Calculated properties

With MACE-MPA-0 (machine-learned potential), we obtain for hexagonal PtAu (space group #187) a G$_H$ of 37.56 GPa, a Hill-averaged Young's modulus of 105.6 GPa and an E − E(CuPt-type) of 21.32 meV atom⁻¹.
Experimentally, GeSe2 (amorphous) has a shear modulus of 11 GPa and a Young's modulus of 27.5 GPa. Calculations on tetragonal germanium diselenide (space group #122) with PET-OMat-S (machine-learned potential) yield a G$_H$ of 10.20 GPa, a Hill-averaged Young's modulus of 24.61 GPa, an elastic constant C$_{11}$ of 27.42 GPa, an elastic constant C$_{12}$ of -1.34 GPa, an elastic constant C$_{13}$ of 14.41 GPa and an elastic constant C$_{33}$ of 25.85 GPa.
With PET-OMat-S (machine-learned potential), we obtain for hexagonal Co$_6$ZrNiGe$_5$ (space group #187) a G$_H$ of 81.32 GPa, a Hill-averaged Young's modulus of 210.6 GPa, an elastic constant C$_{11}$ of 274.8 GPa, an elastic constant C$_{12}$ of 114.5 GPa, an elastic constant C$_{13}$ of 98.08 GPa and an elastic constant C$_{33}$ of 376.7 GPa.
In experiments on GeTe (R3m), the shear modulus is 20 GPa (resonant ultrasound spectroscopy at room temperature) and the Young's modulus is 50.9 GPa (resonant ultrasound spectroscopy at room temperature). With rVV10, we obtain for α-germanium telluride (space group #160) a G$_H$ of 21.31 GPa, a Hill-averaged Young's modulus of 52.71 GPa, an elastic constant C$_{11}$ of 82.23 GPa, an elastic constant C$_{12}$ of 19.39 GPa and an elastic constant C$_{13}$ of 20.31 GPa.
Calculations on trigonal Ge$_3$S$_2$Te (space group #164) with PET-MAD-S 1.6 (machine-learned potential) yield a G$_H$ of 38.12 GPa, a Hill-averaged Young's modulus of 93.98 GPa, an elastic constant C$_{11}$ of 108.5 GPa, an elastic constant C$_{12}$ of 32.37 GPa, an elastic constant C$_{13}$ of 40.16 GPa and an elastic constant C$_{33}$ of 86.24 GPa.
With rigid-ion Morse (force field), we obtain for rhombohedral Zn$_2$SnGeO$_6$ (space group #146) a G$_H$ of 71.80 GPa, a Hill-averaged Young's modulus of 188.1 GPa, an elastic constant C$_{11}$ of 332.5 GPa, an elastic constant C$_{12}$ of 131.2 GPa, an elastic constant C$_{13}$ of 80.42 GPa and an elastic constant C$_{33}$ of 258.9 GPa.
With EAM (force field), we obtain for trigonal Fe$_2$Ni$_3$ (space group #164) a G$_H$ of 33.99 GPa, a Hill-averaged Young's modulus of 95.51 GPa, an elastic constant C$_{11}$ of 255.4 GPa, an elastic constant C$_{12}$ of 162.6 GPa, an elastic constant C$_{13}$ of 82.43 GPa and an elastic constant C$_{33}$ of 342.4 GPa.
Calculations on rhombohedral CrMoN$_2$ (space group #166) with MACE-MPA-0 (machine-learned potential) (remark: not the ground state; doubtful: it relaxed to a cell whose proportions differ from the given one's by over 8%) yield a G$_H$ of 87.97 GPa, a Hill-averaged Young's modulus of 232.9 GPa, an elastic constant C$_{11}$ of 379.0 GPa, an elastic constant C$_{12}$ of 172.4 GPa, an elastic constant C$_{13}$ of 161.7 GPa and an elastic constant C$_{33}$ of 266.2 GPa.